Calculated properties

## CsRbGaInO4 (space group P2/m)
r2SCAN+D3(BJ) results
remark: without LO-TO splitting
highest optical phonon frequency at Γ: 531 cm-1

## SnPbS2 (space group Amm2, No. 38)
vdW-DF-C09 results
remark: without LO-TO splitting
highest optical phonon frequency at Γ: 248 cm-1

## Pd4Mo (space group R-3m, No. 166)
HSE06 results
remark: without LO-TO splitting
highest optical phonon frequency at Γ: 248 cm-1

## BeZn4Te5 (space group R3m)
r2SCAN results
remark: without LO-TO splitting
highest optical phonon frequency at Γ: 464 cm-1

## V3Zn (space group P4/mmm)
LDA results
remark: without LO-TO splitting
highest optical phonon frequency at Γ: 316 cm-1

## ordered Ga0.5Al2.5N2P (space group P3m1, No. 156)
PET-MAD-S 1.6 (machine-learned potential) results
remark: without LO-TO splitting
highest optical phonon frequency at Γ: 759 cm-1

## RbCuSe (space group P-6m2)
vdW-DF results
remark: without LO-TO splitting
highest optical phonon frequency at Γ: 158 cm-1

## CuIr2Mg3 (space group Cmmm, No. 65)
PET-OMat-S (machine-learned potential) results
remark: without LO-TO splitting
highest optical phonon frequency at Γ: 353 cm-1

## Sr9Te2Se (space group C2/m), on the lattice of Ba9Te2Se
MACE-MPA-0 (machine-learned potential) results
remark: without LO-TO splitting
highest optical phonon frequency at Γ: 93 cm-1

## ordered In0.125Ga0.375Al0.5Sb (space group R3m, No. 160)
r2SCAN results
remark: without LO-TO splitting
highest optical phonon frequency at Γ: 329 cm-1

## cooperite (PtS), -4.5% (100) biaxial strain
PBEsol results
remark: without LO-TO splitting
highest optical phonon frequency at Γ: 534 cm-1

## PdKLiH2 (space group I4mm, No. 107)
PBEsol results
remark: without LO-TO splitting
highest optical phonon frequency at Γ: 1825 cm-1

## 2H-WS2, -2% (0001) biaxial strain
r2SCAN+D3(BJ) results
remark: without LO-TO splitting
highest optical phonon frequency at Γ: 453 cm-1
measured: WS2 (P63/mmc): highest zone-centre phonon = 438 cm⁻¹ (at 300 K, by infrared reflectance, on a pressed pellet)

## Al3NPAs (space group Imm2, No. 44), at p = 2.5 GPa
r2SCAN results
remark: without LO-TO splitting
highest optical phonon frequency at Γ: 544 cm-1

## Ag2Sc2Sr3O5Se2 (space group I4/mmm, No. 139)
PBEsol results
remark: without LO-TO splitting
highest optical phonon frequency at Γ: 744 cm-1

## Ir3V2 (space group I4/mmm, No. 139)
PET-OMat-S (machine-learned potential) results
remark: without LO-TO splitting
highest optical phonon frequency at Γ: 279 cm-1

## ordered CaMg1.5Zn0.5 (space group R-3m, No. 166)
AM05 results
remark: without LO-TO splitting
highest optical phonon frequency at Γ: 329 cm-1

## ordered LiBeP0.5Sb0.5 (space group P4mm, No. 99), lattice parameters set to Li2Be2PAs values
PBEsol results
remark: without LO-TO splitting
highest optical phonon frequency at Γ: 596 cm-1

## Ge5Si2C (space group P3m1, No. 156), -1.5% strain applied along the [11-20] axis
PBEsol results
remark: without LO-TO splitting
highest optical phonon frequency at Γ: 729 cm-1

## WYN3 (space group R3c, No. 161), uniaxial strain ∥ [11-20]: -3%, transverse dimensions constant
r2SCAN results
remark: without LO-TO splitting
highest optical phonon frequency at Γ: 1018 cm-1

## SnIn (space group P4/mmm, No. 123), at p = 4 GPa
PBEsol results
remark: without LO-TO splitting
highest optical phonon frequency at Γ: 117 cm-1

## In4N2PAs (space group I-4)
PET-OMAD-S (machine-learned potential) results
remark: without LO-TO splitting
highest optical phonon frequency at Γ: 513 cm-1

## Mg2GeO4 (space group Imma, No. 74), -1% strain applied along the [001] axis
rigid-ion Morse (force field) results
remark: without LO-TO splitting
highest optical phonon frequency at Γ: 889 cm-1
measured: unstrained Mg2GeO4 (Fd-3m): highest zone-centre phonon = 777 cm⁻¹ (powder, Raman)

## cassiterite (SnO2), -2.4% (100) biaxial strain
PBEsol results
remark: without LO-TO splitting
highest optical phonon frequency at Γ: 746 cm-1
measured: unstrained SnO2 (rutile, P42/mnm): highest zone-centre phonon = 779.5 cm⁻¹ (powder, 80 K, Raman spectroscopy)

## ilmenite-type MgGeO3 (space group R-3, No. 148), +3% (10-10) biaxial strain
HSE06 results
remark: without LO-TO splitting
highest optical phonon frequency at Γ: 700 cm-1
measured: unstrained MgGeO3 (R-3): highest zone-centre phonon = 722 cm⁻¹ (powder, Raman and infrared spectroscopy)

## BiCuO4 (space group Cmmm)
HSE06 results
remark: without LO-TO splitting
highest optical phonon frequency at Γ: 716 cm-1

## SrTa2O6 (space group P-31m)
PBEsol results
remark: without LO-TO splitting
highest optical phonon frequency at Γ: 753 cm-1

## PbCu2GeCl6 (space group R-3, No. 148)
PBEsol results
remark: without LO-TO splitting
highest optical phonon frequency at Γ: 274 cm-1

## SnNiCa (space group P4/nmm, No. 129)
r2SCAN results
remark: without LO-TO splitting
highest optical phonon frequency at Γ: 200 cm-1

## Sc2Au3Zn (space group P-3m1)
HSE06 results
remark: without LO-TO splitting
highest optical phonon frequency at Γ: 233 cm-1

## Pt2Ta (space group Cmcm, No. 63), +3% [001]/[100] shear strain
r2SCAN results
remark: without LO-TO splitting
highest optical phonon frequency at Γ: 181 cm-1

## ZnCuYLa (space group P4mm, No. 99)
HSE06 results
remark: without LO-TO splitting
highest optical phonon frequency at Γ: 141 cm-1